DFT results

Calculations on pyrophanite (manganese titanate) in #148 ((0001)-plane biaxial strain: -4.5%) with PBE yield a magnetic moment per atom of 0.00 μ_B/atom.
With PBE+D3(BJ), we obtain for WMoSe4 in #51 ((001) in-plane biaxial strain of +1%, no out-of-plane cell relaxation) (remark: doubtful) a relative permittivity ε_r (electronic contribution, averaged over directions) of 13.41 and a directionally averaged long-wavelength refractive index of 3.662.
With PBE, we obtain for Pb2GeSi5 in #8 an average Pb-site bond length (4 nearest neighbors) of 2.698 Å.
With LAK, we obtain for beta-titanium a maximum local spin moment of 1.040 μ_B.
Calculations on Sn2Si3Ge5 in I-4m2 (-2.4% uniaxial strain along [110], other dimensions held) with GFN1-xTB (tight binding) yield an energy relative to the unstrained structure of 4.868 meV/atom and a σ (uniaxial, tension positive) of -2.649 GPa.
With SevenNet-l3i5 (machine-learned potential), we obtain for Co3Pt2Pd in #123 (uniaxial [110] strain of +0.8%) an average volume per atom of 13.6 A^3/atom.
With GW (G₀W₀@PBE), we obtain for Al2PAs in #160 (uniaxial [11-20] strain of +1.5%) a theoretical smallest valence-to-conduction band gap at the same k-point of 2.825 eV.
With PBE, we obtain for CrAu4 in #87 (uniaxial [100] strain of +0.5%) a theoretical electronic band gap of 0.00 eV.
With PBEsol, we obtain for CdHg6Se3Te4 in #160 an average volume per atom of 32.1 A^3/atom.
With PET-OMat-S (machine-learned potential), we obtain for Sn2ScTaO6 in #123 an average volume per atom of 13.6 A^3/atom.
With LDA, we obtain for MgSnO2 in P4mm a harmonic mean of the directional hole effective masses of 0.967 m_e.
Calculations on NaNiO2 in Cmcm (no spin) with LDA (remark: doubtful: the average over energy may be far from the value at the Fermi level itself, and can even change the other way) yield a density of states N(E) averaged over approximately E_F ± 0.4 eV of 0.680 states/eV per atom.
Calculations on tetragonal chromium monoboride (under +6.75% shear between [110] and [001]) with SCAN yield a density of states N(E) averaged over approximately E_F ± 0.2 eV of 0.513 states/eV per atom.
Calculations on Hg2TeS in #166 (constrained to the In2TeS lattice) with LDA yield a density of states N(E) averaged over approximately E_F ± 0.2 eV of 0.605 states/eV per atom and a mean magnitude of the group velocity on the Fermi surface of 5.267 10⁵ m/s.
Calculations on Fe2CoNi in #123 with LDA yield a density of states N(E) averaged over approximately E_F ± 0.2 eV of 1.156 states/eV per atom, a mean magnitude of the group velocity on the Fermi surface of 2.399 10⁵ m/s, a spin polarization near the Fermi level of -74.10 % and a maximum local spin moment of 2.586 μ_B.
Calculations on CsPbBr2Cl in P4/mmm (+1.6% biaxial strain in the (100) plane, other dimensions held) with WC yield a theoretical electronic band gap of 1.61 eV. Measurements on unstrained CsPbBr2Cl (alloy, Pnma) find a band gap of 2.59 eV.
With PBEsol, we obtain for SrCaHfZrO6 in F-43m (at 12 GPa) a theoretical electronic band gap of 3.55 eV.
With MACE-MPA-0 (machine-learned potential), we obtain for NbSbO5 in #9 ((001)-plane biaxial strain: -1.6%) an energy relative to the unstrained structure of 4.474 meV/atom and a mean biaxial stress (tension positive) of -3.675 GPa.
Calculations on Cu2InAlO4 in #164 (constrained to the Cu2GaAlO4 lattice) with B3LYP yield a theoretical electronic band gap of 2.65 eV.
Calculations on ZnSnO2 in #25 with rev-vdW-DF2 yield an average volume per atom of 16.9 A^3/atom.
Calculations on inverse spinel Co2SnO4 in Imma with PBE (remark: not the ground state) yield a density of 6.007 g/cm³, an average nearest-neighbour interatomic distance of 2.033 Å, a lattice constant a of 6.016 Å, a b of 6.282 Å, a unit-cell parameter c of 8.793 Å and an average Sn-site bond length (6 nearest neighbors) of 2.104 Å. Experimentally, Co2SnO4 (spinel, Fd-3m) has a density of 6.307 g/cm³ (X-ray density).
With LDA+U, we obtain for seifertite (silica) in #60 an average volume per atom of 7.5 A^3/atom. As measured, SiO2 (P3221) has a volume of 13.03 Å³/atom (diffraction).
With PBE, we obtain for InGa2P3 in #186 a K_0 of 68 GPa.
With PBE, we obtain for face-centered cubic tantalum an average volume per atom of 18.8 A^3/atom. When Ta (P-421m) is measured, the volume is 18.41 Å³/atom (diffraction).